{"formula": "rhombohedral Bi2NaO6Ta", "sg": "R3", "case": "+1.5% biaxial strain in the (10-10) plane", "xc": "HSE", "calculated direct band gap [eV]": 4.347}
{"formula": "rhombohedral AlBN2", "sg": "R3m", "case": "+3% biaxial strain in the (0001) plane, other dimensions held", "xc": "HSE", "calculated direct band gap [eV]": 5.319}
{"formula": "LaN", "sg": "P63/mmc", "xc": "r2SCAN0", "calculated direct band gap [eV]": 2.135}
{"formula": "monoclinic BaRb2S4Th", "sg": "P2/m", "xc": "HISS", "calculated direct band gap [eV]": 3.524}
{"formula": "rhombohedral MgPb5Te7Zn", "sg": "R3m", "case": "on the lattice of MgCd5ZnTe7", "xc": "HSE", "calculated direct band gap [eV]": 0.973}
{"formula": "Hg2Mg4S3Se3", "sg": "P3m1", "xc": "sX-LDA", "calculated direct band gap [eV]": 1.530}
{"formula": "ScAl2N3", "sg": "I-4m2", "case": "+2% uniaxial strain along [001]", "xc": "HSE", "calculated direct band gap [eV]": 3.584}
{"formula": "orthorhombic BaMg2O3", "sg": "Immm", "case": "-0.8% biaxial strain in the (100) plane", "xc": "HSE", "calculated direct band gap [eV]": 5.041}
{"formula": "tetragonal zinc silicon nitride", "sg": "I-42d", "case": "+2% biaxial strain in the (110) plane, other dimensions held", "xc": "HISS", "calculated direct band gap [eV]": 5.508, "elastic strain energy [meV per atom]": 13.68, "⟨σ_∥⟩ (tension positive) [GPa]": 10.43}
{"formula": "Mg2ZnO3", "sg": "P4/nmm", "case": "+3% uniaxial strain along [100], other dimensions held", "xc": "ωB97X", "calculated direct band gap [eV]": 9.706}
{"formula": "trigonal Si2Sn", "sg": "P3m1", "case": "+1.2% biaxial strain in the (0001) plane", "xc": "r2SCAN0", "calculated direct band gap [eV]": 1.389}
{"formula": "rhombohedral ILi2O6Y", "sg": "R-3", "case": "at 16 GPa", "xc": "mBEEF", "calculated direct band gap [eV]": 4.438}
{"formula": "tetragonal BCu2InS4", "sg": "I-4", "xc": "DD-r2SCANH", "calculated direct band gap [eV]": 2.509}
{"formula": "Cs2NaAsF6", "sg": "Fm-3m", "xc": "HSE", "calculated direct band gap [eV]": 6.037}
{"formula": "orthorhombic ordered YSc0.5In0.5N2", "sg": "Cmmm", "case": "at 4 GPa", "xc": "HSE", "calculated direct band gap [eV]": 1.890}
{"formula": "rhombohedral Br6Li2RbSb", "sg": "R-3", "case": "+1.6% biaxial strain in the (0001) plane", "xc": "DSH", "calculated direct band gap [eV]": 4.987}
{"formula": "trigonal Cd2MgSe3", "sg": "P-3m1", "xc": "M05", "calculated direct band gap [eV]": 2.557}
{"formula": "tetragonal BGa2In2N5", "sg": "I-4m2", "xc": "LAK", "calculated direct band gap [eV]": 1.401}
{"formula": "orthorhombic Ba3OSi", "sg": "Imma", "xc": "r2SCANh", "calculated direct band gap [eV]": 0.546}
{"formula": "K2CuAuO4", "sg": "Amm2", "case": "on the lattice of Rb2CuAuO4", "xc": "mTASK", "calculated direct band gap [eV]": 1.710}
{"formula": "monoclinic ordered La2Si1.5Ge0.5O7", "sg": "Pm", "case": "on the lattice of Y4Si3GeO14", "xc": "r²SCAN", "calculated direct band gap [eV]": 5.268}
{"formula": "cubic perovskite caesium magnesium chloride", "case": "at 2 GPa", "xc": "r²SCAN", "calculated direct band gap [eV]": 5.449, "experiment": "CsMgCl3 (P63/mmc) at ambient pressure: band gap 8.5 eV"}
{"formula": "β-PbO2", "sg": "P42/mnm", "case": "-1.5% uniaxial strain along [100]", "xc": "B3LYP", "remark": "doubtful", "calculated direct band gap [eV]": 0.184}
{"formula": "rhombohedral ordered CdS0.75Se0.125Te0.125", "sg": "R3m", "case": "+1% uniaxial strain along [0001]", "xc": "r2SCAN50", "calculated direct band gap [eV]": 2.749, "elastic strain energy [meV per atom]": 0.626, "uniaxial stress σ (positive in tension) [GPa]": 0.757}
{"formula": "cubic Ag3FO4S", "sg": "P-43m", "case": "-2% uniaxial strain along [110]", "xc": "HSE", "calculated direct band gap [eV]": 3.742, "elastic strain energy [meV per atom]": 0.389, "uniaxial stress σ (positive in tension) [GPa]": -0.442}
{"formula": "monoclinic CdPb3SSe2Te", "sg": "Cm", "xc": "LAK", "calculated direct band gap [eV]": 1.893}
{"formula": "tetragonal magnesium dicarbide", "sg": "P42/mnm", "case": "+0.5% biaxial strain in the (001) plane", "xc": "LDA", "calculated direct band gap [eV]": 2.665}
{"formula": "Bi4As2Se3", "sg": "P-3m1", "xc": "B3LYP", "calculated direct band gap [eV]": 1.212}
{"formula": "trigonal ordered Mg0.25Cd0.75Te", "sg": "P3m1", "case": "+1% uniaxial strain along [1-100]", "xc": "RS-DDH", "calculated direct band gap [eV]": 1.879}
{"formula": "BaPb2S3", "sg": "P-3m1", "xc": "GGA-PBEsol", "calculated direct band gap [eV]": 1.090}
{"formula": "tetragonal ordered Cd0.25Zn0.75Te", "sg": "P-4m2", "case": "+0.8% biaxial strain in the (001) plane", "xc": "HSE", "calculated direct band gap [eV]": 1.968}
{"formula": "ZnAlBO4", "sg": "I-4", "case": "at 8 GPa", "xc": "r²SCAN", "calculated direct band gap [eV]": 5.343}